DFT results

- fluorite-type CoSi2 in Fm-3m, (110) surface, 9.4 Å film: PW91 vacuum work function 4.89 eV; vs experiment: CoSi2 (Fm-3m): work function 4.62 eV (polycrystal)
- orthorhombic NiCuAl(010) in Imm2, slab thickness = 6.6 Å: r2SCAN vacuum work function 4.36 eV
- simple cubic Ge in Pm-3m, (001) surface, 10.8 Å film: r2SCAN vacuum work function 4.25 eV; vs experiment: Ge (diamond, Fd-3m): work function 4.7 eV ((001) face, UPS)
- BiSbTe<sub>3</sub>, neutral point defect V<sub>Bi</sub> in a sheet, supercell of 20 atoms: PBEsol (remark: doubtful) vacuum work function 5.15 eV